DFT results

Compound & Symmetry & Method & Remark & Calculated band-gap energy [eV] & experimental value \\
\hline
AlRbAs₂S₅ & P1 & HSE06 & - & 2.6 & - \\
In₂Hg₄Sr & I4/mmm & r2SCAN & - & 0.0 & - \\
VUCsO₆ & P2₁/c & r2SCAN & - & 2.4 & - \\
V₁₂Ag₁₁O₃₆ & Cm & r2SCAN & - & 0.0 & - \\
ScIn2TaO6 & P312 & r2SCAN & - & 3.1 & - \\
CuY₂NaO₄ & P-3m1 & HSE06 & - & 4.2 & - \\
Mg₃₅PrB₇₂ & P6/mmm & r2SCAN & 4f levels left out & 0.0 & - \\
Al₂Ca₄Sb₂Se₃ & R-3m & r2SCAN & - & 0.9 & - \\
Zr₂Si₂Te₄Se₃ & P-1 & HSE06 & - & 0.4 & - \\
Mg₃CH₃Br₅ & P31m & HSE06 & - & 5.6 & - \\
Al₂In₄S₉ & P2₁ & HSE06 & - & 2.7 & - \\
PdBaSe & P2₁3 & r2SCANh & - & 1.2 & - \\
PtPdCd₂Sm₄O₁₂ & P2₁/c & HSE06 & 4f levels left out & 2.4 & - \\
VCuNa₂Se₄ & C2 & DD-r2SCANH with spin-orbit coupling & - & 1.9 & - \\
AlGa₂N₃ & I-4m2 & r2SCAN+rVV10 & - & 2.9 & AlGa2N3 (alloy, P63mc): band gap 4.09 eV (film, photoluminescence peak) \\
Sn₄Au₄Zr₃ & P-43m & HSE06 & - & 0.6 & - \\
MgAl6GeN8 & P21 & HSEsol & - & 4.9 & - \\
K₂SnCl₄·H₂O & Pnma & HSE06 & - & 4.6 & - \\
Lu₆Ba₄O₁₃ & Iba2 & HSE06 & - & 3.8 & - \\
RuMg₂O₄ & P4₁22 & r2SCAN & - & 0.6 & - \\
Pb₃O₄H₂ & I-4 & HSE06 & - & 3.3 & - \\
CuNi(CN)4 & Cmcm & HSE06 & - & 3.8 & band gap 2.7 eV (powder, diffuse reflectance edge) \\
ZnB₂O₄ & Pc & HSE06 & - & 6.8 & - \\
Cs2Cu2TiGeO6 & P2/c & r2SCAN+rVV10 & - & 1.4 & - \\
AlYbLa₂Br₃ & P4/mmm & HSE06 & - & 0.0 & - \\
Li10Mg4MoN8 & I-4m2 & HSEsol & - & 3.0 & - \\
Ti₁₁Hf₉Si₁₂ & P-62m & r2SCAN & - & 0.0 & - \\
In₂SeS₂ & Fddd & r2SCAN & - & 0.7 & - \\
V₇TiC₈ & Fm-3m & r2SCAN & - & 0.0 & - \\
Ce3BiGe4O16 & C2 & HSE06 & - & 0.2 & - \\
HfYF₇ & P2₁ & DD-r2SCANH with spin-orbit coupling & - & 12.8 & - \\
AlCrV2O6 & R3 & HSE06 & - & 2.5 & - \\